Simulation summary

Y3Au2Si (P4/mmm, #123) by HSE03 -> near-Fermi-level density of states (DOS, window half-width ≈ 0.2 eV) 0.524 states/eV per atom
CrAg5 (Cmmm, #65) by r²SCAN -> cell volume per atom 17.2 Å³/atom
CsLiTe (Pnma, #62) by PET-OMat-S (machine-learned potential) -> bulk modulus B0 11 GPa
YCuSe2 (P3m1, #156) by LDA -> frequency of the lowest Γ-point optical mode (negative values denote imaginary frequencies) 87.10 cm⁻¹
MgPt2In (P4/mmm, #123) by SOGGA -> ΔEf -0.66 eV/atom
LaYLuF3Br6 (Cm, #8) by DD-r2SCANH -> calculated bandgap energy 6.42 eV
HfZr2Cu (P4/mmm), +1.6% biaxial strain in the (001) plane by r²SCAN -> frequency of the lowest Γ-point optical mode (negative values denote imaginary frequencies) 96.43 cm⁻¹
CaMgIn (P4/nmm, #129), pressure: 1 GPa by r²SCAN -> unit-cell edge length a 4.446 Å, unit cell dimension c 8.241 Å, density 3.653 g cm⁻³, avg. NN distance rNN 3.089 Å, shortest Ca nearest-neighbour distance 3.257 Å, d_max from Ca to its first coordination shell 4.014 Å
Ta4AlSi (I422, #97) by HSE06 -> ΔEf -0.47 eV/atom
Cd6SeTe5 (R3, #146) by vdW-DF3-opt2 -> electron effective mass m* 0.05 mₑ
Ca2AlF8 (C2/m, #12), +4.5% shear, axes [100] and [010] by r²SCAN -> near-Fermi-level density of states (DOS, window half-width ≈ 0.4 eV) 1.057 states/eV per atom, strain-induced change in total energy 1.279 meV/atom, τ_shear 0.719 GPa
WSi2 (tungsten silicide) (Fddd, #70) by r²SCAN -> cell volume per atom 13.4 Å³/atom; vs experimental value: WSi2 (I4/mmm): volume 13.48 Å³/atom (diffraction)
ordered PbS0.2Te0.8 (R-3m, #166) by M08-HX -> calculated Eg^dir 3.508 eV
Nb3V3Al2 (I4mm, #107) by r²SCAN -> calculated bandgap energy 0.00 eV
Li5AuCu4 (Cmmm) by HSE06 -> ΔEf -0.14 eV/atom
LaTaNi2Ge2 (P-3m1, #164) by MACE-MPA-0 (machine-learned potential) -> ΔEf -0.63 eV/atom
MoTaSe4 (P-6m2, #187), fixed MoVSe4 cell by HSE06+D3(BJ) -> near-Fermi-level density of states (DOS, window half-width ≈ 0.2 eV) 0.349 states/eV per atom
NaIn2GaI4 (P2/m, #10), uniaxial [001] strain of -1.5% by r²SCAN (remark: without LO-TO splitting) -> top zone-centre optical mode 124 cm⁻¹
beta-dimagnesium silicide, +4.5% shear, axes [001] and [110] by HSE06 -> calculated bandgap energy 0.34 eV; vs experimental value: unstrained Mg2Si (antifluorite, Fm-3m): band gap 0.77 eV (0 K)
WNi3 (I4/mmm) by PBEsol -> direction-averaged ρλ 9.694 10⁻¹⁶ Ω m², basal-plane ρλ 7.486 10⁻¹⁶ Ω m², (ρλ)_c 23.63 10⁻¹⁶ Ω m², Poisson's ratio (Voigt–Reuss–Hill average) 0.322, longitudinal acoustic velocity (polycrystalline average) 5.725 km/s, shear sound speed (polycrystalline) 2.931 km/s
AuSnSb (F-43m, #216) by PBEsol -> ⟨vF⟩ 6.978 10⁵ m/s, G_VRH 11.63 GPa, isotropic Young's modulus in the Voigt–Reuss–Hill (VRH) scheme 33.25 GPa, elastic tensor component C11 112.7 GPa, elastic tensor component C12 62.91 GPa, elastic tensor component C44 6.60 GPa
Ag3AuSe2 (R32, #155), uniaxial [11-20] strain of +1% by r2SCAN+SOC -> strain-induced change in total energy 0.160 meV/atom, uniaxial normal stress (compression negative) 0.233 GPa
SrCaLa2Rh (P4/mmm, #123) by PBEsol -> near-Fermi-level density of states (DOS, window half-width ≈ 0.2 eV) 1.024 states/eV per atom, G_VRH 17.09 GPa, isotropic Young's modulus in the Voigt–Reuss–Hill (VRH) scheme 44.09 GPa, elastic tensor component C11 71.57 GPa, elastic tensor component C12 23.48 GPa, elastic tensor component C13 18.66 GPa
alpha-cristobalite SiO2 (P41212) by PBEsol -> elastic tensor component C44 71.08 GPa, Poisson's ratio (Voigt–Reuss–Hill average) -0.226, longitudinal acoustic velocity (polycrystalline average) 5.491 km/s, shear sound speed (polycrystalline) 4.226 km/s, Debye temperature ΘD from the average sound velocity 546.2 K; vs experimental value: C44 67.2 GPa (Brillouin scattering), Poisson's ratio -0.164 (single crystal, Brillouin scattering), Debye temperature 475 K (α-cristobalite, calorimetric, low-temperature limit, approximate); SiO2 (P3121): transverse speed of sound 4.09 km/s (295 K, Voigt-Reuss-Hill average of measured elastic constants); SiO2 (phase not stated): longitudinal speed of sound 5.9 km/s (ceramic, density 2.63 g/cm3, plate impact tests)